Computed values

D019 MoRh₃ in P6₃/mmc by GGA-PBEsol -> room-temperature resistivity 17.7 micro-ohm cm
K₃BiF₆ in Fm3̄m by r²SCAN, of the electrons alone, at long wavelengths -> optical refractive index 1.440, linear birefringence 0.000
orthorhombic platinum silicide by r²SCAN -> calculated band gap Eg 0.00 eV [experiment: band gap = 0 eV (B31, a metal, no gap)]
ordered Ga₀.₂₅Al₀.₇₅ in Pm3̄m by r²SCAN -> average volume per atom 16.1 Å³ per atom
scheelite-type barium molybdate by r²SCAN -> ΔEf -2.76 eV per atom [experiment: formation enthalpy = -373.8 kcal/mol, or -2.702 eV/atom (298 K)]
YAgZnP₂ in P3m1 by BEEF-vdW -> crystal density 5.43 g cm⁻³
Cs₂AgYBr₆ in Fm3̄m by r²SCAN+rVV10 -> crystal density 4.51 g cm⁻³, formation energy ΔEcp relative to the most competing phases -1 meV per atom, cohesive energy (E_coh) 3.62 eV per atom
TiIn in P4/mmm by linear response in PBEsol -> EPC constant λ 0.25
rubidium lead triiodide in Cmcm by r²SCAN+rVV10, averaged at 300 K -> average hole effective mass 0.66 m_e
half-Heusler YNiSb by r²SCAN+rVV10 -> ΔEf -1.00 eV per atom
LaAgCdP2 in P3m1 by HSE -> calculated smallest direct band-gap energy Eg,dir 1.51 eV
L10 PtHg by r²SCAN -> crystal density 18.67 g cm⁻³, formation energy ΔEcp relative to the most competing phases 84 meV per atom, cohesive energy (E_coh) 3.08 eV per atom, N(EF) 0.24 per eV per atom
beta-hafnium nitride bromide by r²SCAN+D4 -> ΔEf -1.95 eV per atom
SrZnAl3 in I4mm by r²SCAN -> crystal density 3.70 g cm⁻³, formation energy ΔEcp relative to the most competing phases -23 meV per atom, cohesive energy (E_coh) 3.13 eV per atom, N(EF) 0.25 per eV per atom
potassium fluorogermanate in P3̄m1, pH: 7 by a Pourbaix diagram (r²SCAN, with tabulated energies of ions and oxides) -> Gibbs free energy relative to the stable Pourbaix phases at 1.23 V and pH 7 0.31 eV per atom, fraction of atoms, not counting oxygen and hydrogen, that pass into solution or the gas phase at pH 7 and a potential of 1.23 V 100 %, volume ratio of oxygen-containing solid products to the parent phase at pH 7 and 1.23 V 0.0
Ta₄NiSi in P4/mcc, wavelength: 633, thickness: 10 by r²SCAN -> C* (CIE L*C*h) 1, flat-surface solar absorptance 42 %, VLT of a 10 nm film 18 %, width of the energy window where the principal components of Re ε differ in sign 0.00 eV